First-principles data

Rb$_{2}$Ca$_{6}$Si$_{4}$O$_{15}$ in P2/c; HSE06; theoretical band gap: 6.7 eV
LiSi in I41/a, (211) surface; r2SCAN; surface energy: 0.8 J/m²
GdB2O4F in P21/c; HSE06; theoretical least direct gap: 7.02 eV; theoretical band gap with spin-orbit coupling: 6.73 eV
CuAlSeS in I2$_{1}$2$_{1}$2$_{1}$; r2SCAN; shear modulus: 35 GPa; Young's modulus: 90 GPa
Ca3Al2O6 in I4/mmm; an estimate of Ce³⁺'s light (PBEsol ΔSCF and a learned potential's force constants, scaled to measurement); estimated energy of Ce³⁺'s 5d-4f emission: 1.51 eV
TmPt$_{5}$ in Cmmm; r2SCAN; volume: 16 Å³ per atom
Sc$_{5}$Ge$_{2}$ in C2/c; r2SCAN (remark: the magnetic order is undecided); largest atomic moment: 0.30 μB; magnetisation: 0.00 T; size of the spin polarisation at Fermi level: 0.00 %; lead of parallel spins over the best other order: -3 meV per magnetic atom
CaMg$_{2}$P$_{2}$ in P-3m1; HSE06; volume: 22 Å³ per atom
Ba$_{3}$La$_{8}$AuF$_{32}$ in P1; PBE0; volume: 15 Å³ per atom
BaZnSb$_{2}$(101) surface in P4/nmm; r2SCAN+rVV10; surface energy: 0.6 J/m²
SrPd$_{4}$Au$_{8}$ in I4/mmm; r2SCAN; formation energy: -0.3 eV per atom
pyroxene-type BiGaO$_{3}$; HSE06+D3; theoretical least direct gap: 3.18 eV; theoretical band gap with spin-orbit coupling: 2.94 eV; density: 8.03 g/cm³; energy above competing phases: 13 meV/atom
SrAg$_{2}$GeS$_{4}$ in I-42m; r2SCAN; electronic permittivity by r2SCAN: 6.11
Ce$_{2}$FeO$_{5}$ in Pnma; r2SCAN; bulk modulus: 144 GPa
211 MAX phase Zr$_{2}$AlC(10-10) surface; LDA; surface energy: 1.9 J/m²
AgZnInTe$_{3}$ in C222$_{1}$, point defect V$_{\mathrm{Ag}}$[0]; r2SCAN+rVV10; change of the net moment by a vacancy: 0.00 μB
Sr$_{3}$Ge$_{2}$O$_{7}$ in I4/mmm; HSE06; volume: 12 Å³ per atom
Sc$_{2}$HfN$_{3}$(105) surface in Immm; r2SCAN; surface energy: 1.9 J/m²
YNiIn in P-62m, (20-21) surface, no spin; r2SCAN; surface energy: 1.3 J/m²
PrLuO$_{3}$ perovskite; r2SCAN; electronic permittivity: 4.31; lowest optical vibration at Γ: 69 cm⁻¹; highest vibration at Γ, with the longitudinal shift: 629 cm⁻¹
Ti$_{5}$O$_{2}$ in C2/c, point defect V$_{\mathrm{O}}$[0]; r2SCAN with the RPA's correction; energy of a vacancy of the most electronegative element with the RPA's correction: 5.56 eV
double perovskite Sr2MgUO6, ion: H, by: interstitial, directions: 3; a search for hops corrected in HSE06 (with a learned potential, which alone relaxed some or all structures); migration barrier for interstitial H in all three directions, by HSE06: 0.383 eV
Nb$_{2}$IrAl$_{3}$ in P6$_{3}$/mmc; r2SCAN; formation energy: -0.7 eV per atom
FeCo$_{7}$ in Fm-3m; r2SCAN+rVV10; density: 8.97 g/cm³; energy above competing phases: 43 meV/atom; cohesive energy: 4.99 eV/atom; states at Fermi level: 0.58 per eV per atom
In$_{2}$(CN$_{2}$)$_{3}$ in R-3c; a search for hops corrected in HSE06 (with a learned potential, which alone relaxed some or all structures); migration barrier for interstitial Cu along the easiest path, by HSE06: 1.262 eV
simple cubic BaBiO$_{3}$; r2SCAN+rVV10; magnetic moment: 0.0 μB per atom
Sr$_{16}$Zn$_{7}$SnP$_{16}$ in P1; HSEsol; formation energy: -1.0 eV per atom
AgIn3P2Te2 in P-4m2, interstitial Al; r2SCAN+rVV10; change of the cell's net moment with one Al atom added: 0.00 μB
Mg$_{56}$Si$_{7}$N$_{48}$Te in F222; HSE06; theoretical band gap with spin-orbit coupling: 0.58 eV
Sc2AgGe2 in P4/mbm, (100) surface; r2SCAN; work function: 4.0 eV
LaFe(BO3)2 in R-3; r2SCAN+U; largest atomic moment: 4.08 μB; magnetisation: 0.00 T; lead of parallel spins over the best other order: -7 meV per magnetic atom
anti-rutile Ti$_{2}$N; r2SCAN+rVV10; shear modulus: 123 GPa; Young's modulus: 312 GPa